Calculated properties

When Co2 Ni1 Ti3 [No. 15] is calculated with TASK, the near-Fermi-level density of states (DOS, window half-width ≈ 0.4 eV) is 0.546 states/eV per atom.

When C6H5ClN2 [No. 2] (at p = 6 GPa) is calculated with r2SCAN+D3(BJ)-ATM, the volume is 8.9 A^3/atom. When C6H5ClN2 (P-1) at ambient pressure is measured, the volume is 12.61 Å³/atom (123 K, diffraction).